When YSc₆N₇ (C2/m) (-2% biaxial strain in the (010) plane) is calculated with PBEsol, the E_strain is 14.40 meV/atom and the half-trace of the in-plane stress tensor (compression negative) is -9.948 GPa.
When ordered PdGe₀.₂₅Si₀.₇₅ (Pm) is calculated with PBEsol, the ρ is 8.109 g/cm3, the mean nearest-neighbour distance is 2.446 Å, the lattice parameter a is 5.643 Å, the cell length b is 3.446 Å, the lattice parameter c is 6.135 Å and the β (conventional cell) is 90.04 deg.
When InTiO₃ (Pm3̄m) is calculated with PBE, the lowest ω_opt(Γ) (< 0 if imaginary) is -181.5 1/cm.
When Zr₁₀AlCd₆Sn (P3̄1m) is calculated with r2SCAN, the ρ is 7.320 g/cm3, the mean nearest-neighbour distance is 2.906 Å, the lattice parameter a is 8.800 Å, the lattice parameter c is 5.860 Å and the ⟨d⟩ from the Cd site to its 13 NNs is 3.238 Å.
We ran LAK on TiMo₃N₄ (P3̄m1) and found that its density of states within about 0.2 eV of the Fermi energy is 0.418 states/eV per atom.
We ran LDA on an isolated sheet of TaSnS₃Se (+1% biaxial strain in its plane) and found that its density of states within about 0.2 eV of the Fermi energy is 0.370 states/eV per atom.
When MnFePtNi (Pmm2) (-1.5% biaxial strain in the (001) plane) is calculated with PBEsol, the magnetic moment per atom is 0.00 μB/atom.
We ran r2SCAN on AuAlF₄ (Cmmm) (remark: doubtful: it includes the strain energy of another functional's geometry) and found that its formation energy is -2.59 eV atom⁻¹.
We ran SCAN on ReWS2Se2 (P3m1) (at 4.5 GPa) and found that its density of states within about 0.2 eV of the Fermi energy is 0.395 states/eV per atom.
We ran PBE on Cd₂AsCl (P3m1) (-3.6% biaxial strain in the (0001) plane) and found that its lattice parameter a is 4.346 Å, its lattice parameter c is 7.309 Å, its ρ is 4.656 g/cm3, its mean nearest-neighbour distance is 2.609 Å, its d_min(Cd–first shell) is 2.539 Å and its longest Cd–neighbour distance in the first coordination sphere is 2.796 Å.
When ordered Ga₀.₅Al₁.₅BN₃ (P3m1) is calculated with PBE, the mh* (harmonic average over directions) is 0.715 m_e.
When wurtzite GaP (P63mc) is calculated with PBEsol, the volume per atom is 20.6 Å3/atom. When GaP (F-43m) is measured, the volume is 20.24 Å³/atom (diffraction).
When SrCuFeO3 (P2/m) is calculated with rigid-ion Morse (force field) (remark: doubtful: it relaxed to a cell whose proportions differ from the given one's by over 8%), the lowest ω_opt(Γ) (< 0 if imaginary) is -211.0 1/cm.
We ran LDA on NiCu₂Sn (Pmmn) (on the lattice of AgCu2Sn) and found that its density of states within about 0.2 eV of the Fermi energy is 0.521 states/eV per atom.
When AlB2-type hafnium diboride is calculated with PBEsol (remark: without LO-TO splitting), the highest optical phonon frequency at Γ is 827 1/cm.
When BaSr₂Ti₃O₉ (P4/mmm) is calculated with AM05, the volume per atom is 12.1 Å3/atom.
When CaSnCl4 (P4/nmm) (at 2 GPa) is calculated with LDA, the me* is 0.53 m_e.
When ordered InTe₀.₅Se₀.₅ (Cm) (-1.6% uniaxial strain along [100]) is calculated with HSE06@PBE, the calculated minimum direct energy gap is 0.820 eV.
We ran PW91 on Hf2Ti3N5 (R-3m) (remark: doubtful) and found that its density of states within about 0.2 eV of the Fermi energy is 0.398 states/eV per atom.
When Hf₂ZrAl (Pmm2) (-1.6% biaxial strain in the (010) plane) is calculated with PET-MAD-S 1.6 (machine-learned potential), the volume per atom is 20.5 Å3/atom.
We ran PET-MAD-S 1.6+D3(BJ) (machine-learned potential) on Na₃H₆TaO₇ (R3) (+2.4% biaxial strain in the (0001) plane) and found that its volume per atom is 9.9 Å3/atom.
We ran r2SCAN on ScVF₆ (P3̄1m) and found that its magnetic moment per atom is 0.25 μB/atom.
We ran PBEsol on La₂PtSi₆ (Amm2) and found that its formation energy is -0.59 eV atom⁻¹.
When Ta₂WFeB₃ (Cmcm) is calculated with PBE, the magnetic moment per atom is 0.00 μB/atom.